First-principles data

Al$_{2}$Zn$_{4}$Ag$_{3}$ [C2/m, No. 12]; r2SCAN (remark: doubtful: the k-mesh, or the interpolation on it, may be too coarse); lattice constant a: 12.10 Å; lattice constant b: 3.946 Å; lattice constant c: 6.179 Å
AuPd$_{2}$Sc$_{3}$Mg$_{3}$, (10-10) film, about 12 Å thick (on the ordered crystal's own axes); r2SCAN; density of states within about 0.2 eV of the Fermi level: 0.797 states/eV per atom
Ge$_{3}$Se$_{5}$O [P1, No. 1]; HSE06; density: 4.523 g/cm³; mean distance to the nearest neighbour: 2.172 Å; lattice constant a: 5.994 Å; lattice constant b: 6.166 Å; lattice constant c: 7.146 Å; mean distance from O to its 2 nearest neighbours: 1.773 Å
LaAuZn2Si [Imm2]; PBEsol; formation energy: -0.58 eV per atom
In$_{2}$Ni$_{2}$Ca [C2/m, No. 12], (010) surface plane, 6.0 Å film; PBEsol; density of states within about 0.2 eV of the Fermi level: 0.662 states/eV per atom
ordered W$_{0.625}$Mo$_{0.375}$ [R32, No. 155], (10-10) surface plane, 6.1 Å film; r2SCAN; mean distance to the nearest neighbour: 2.584 Å; distance between the film's outermost nuclei: 4.644 Å; shortest distance between two atoms: 2.535 Å
BiPdTe [P2$_{1}$3, No. 198], (001) surface plane, 6.6 Å film; HSE06 (remark: doubtful: this k-mesh is coarse for a metal); electron affinity: 4.20 eV
Cu$_{3}$Ni$_{4}$ [I4/mmm, No. 139]; HSE12s; calculated band gap: 0.00 eV
NpAl4 [Imma]; PBEsol (remark: not the ground state); formation energy: -0.01 eV per atom
In$_{6}$P$_{2}$As$_{3}$Sb [C2, No. 5], Ge dopant on a P site ($\mathrm{Ge_{P}}$) (site 1 of 2), 1 in 6; PBEsol; substitution energy: 1.07 eV
Ni$_{3}$Pt$_{2}$Co [P3m1, No. 156]; EAM (force field); lowest optical phonon at the zone centre (negative if imaginary): 43.35 cm⁻¹
ordered Mg$_{0.5}$Cd$_{0.5}$S [P3m1, No. 156], Mn dopant on a Cd site ($\mathrm{Mn_{Cd}}$) (site 2 of 3), 1 in 9; LDA; net spin moment of the cell: 5 μB; largest spin moment on one atom: 4.621 μB
ScPoBr [Pmmn, No. 59], sheet, 1 layer; r2SCAN+D3(BJ); ionization energy: 4.90 eV
GdPdIn [P-62m], (10-10) surface, 19.7 Å film; r2SCAN; surface energy: 1.33 J/m²
ordered Zr$_{0.5}$Ti$_{0.5}$VN$_{2}$ [R3m, No. 160], Ni dopant on a vanadium site ($\mathrm{Ni_{V}}$) (site 1 of 4), 8.33% Ni; PBEsol (remark: doubtful: the cells may differ in a second way, such as a distortion that only some of them made, so their differences needn't come from the stated change); mean distance from the doped site to its 6 nearest neighbours: 2.195 Å
Mo$_{5}$Ta$_{4}$Ti [P4/mmm, No. 123]; HISS; density of states within about 0.2 eV of the Fermi level: 0.814 states/eV per atom
CaZrP [P4/nmm]; PBEsol; lowest optical phonon at the zone centre (negative if imaginary): 143.8 cm⁻¹
Ga$_{5}$BAs$_{6}$ [P1, No. 1], Sb dopant on an As site ($\mathrm{Sb_{As}}$) (site 5 of 6), 1 in 24; r2SCAN; calculated widest gap near the Fermi level: 0.678 eV; calculated gap between filled and empty levels: 0.678 eV
Ti$_{2}$HfN$_{2}$ [Immm, No. 71], (010) surface plane, 4.1 Å film; HSE12s+SOC (remark: doubtful: it includes the strain energy of another functional's geometry); surface energy: 2.10 J/m²
SrLiP [P-6m2, No. 187], (11-20) surface plane, 4.2 Å film; PBEsol; surface energy: 0.65 J/m²
ordered Sc$_{0.75}$Ga$_{0.25}$N [Cmmm, No. 65], neutral missing N atom ($\mathrm{V_{N}}$) (next to 1 Ga and 5 Sc), 32-atom cell, from the pure elements; TM (remark: doubtful: it includes the strain energy of another functional's geometry); formation energy: 3.47 eV
TiFe$_{2}$O$_{5}$ [C2/c, No. 15], Ni dopant on a Fe site ($\mathrm{Ni_{Fe}}$), 1 in 8; PBEsol; substitution energy: 1.46 eV
NbC [P6$_{3}$/mmc, No. 194], Ta dopant on a Nb site ($\mathrm{Ta_{Nb}}$) (site 1 of 2), 1 in 24; MACE-MPA-0 (machine-learned potential); substitution energy: -0.06 eV
NaAlI4 [I-4], (100) surface, 10.7 Å film; r2SCAN; calculated smallest direct gap: 4.391 eV
Al$_{3}$Ni$_{2}$Mn [P4/mmm, No. 123], (110) surface plane, 7.9 Å film; HSE12; magnetic moment: 0.55 μB per atom
V$_{3}$Ti [Fm-3m, No. 225], neutral missing vanadium atom ($\mathrm{Va_{V}}$) (next to 4 Ti and 4 V), 32-atom cell; HSE06; density of states within about 0.4 eV of the Fermi level: 1.083 states/eV per atom
δ′-Ti2N [I41/amd], Ag substituting for Ti, 1 in 20; r2SCAN+rVV10+SOC (remark: doubtful: it includes the strain energy of another functional's geometry); substitution energy: 3.79 eV
Ba2Ir3O9 [I23], H substituting for O (site 2 of 2), 1 in 18; mBEEF; density of states within about 0.4 eV of the Fermi level: 0.465 states/eV per atom
BaGa2Ge2 [P-3m1], Cu substituting for Ge, 25% Cu; PBEsol; density of states within about 0.4 eV of the Fermi level: 0.411 states/eV per atom
paramelaconite (Cu$_{4}$O$_{3}$); OFR2; density of states within about 0.4 eV of the Fermi level: 0.349 states/eV per atom; spin polarisation near the Fermi level: 10.15 %; largest spin moment on one atom: 0.408 μB; vs experiment: ordered moment = 0.46 μB (for Cu, on Cu²⁺, the only magnetic site, by neutron diffraction, on a natural single crystal)
Zn$_{2}$GeO$_{4}$ [I4$_{1}$/amd, No. 141], Ga dopant on a Ge site ($\mathrm{Ga_{Ge}}$), 1 in 4; PBEsol; substitution energy: 1.11 eV
Mo2SSe2Te [C2/m], sheet, 2 layers; rVV10; electron affinity: 4.76 eV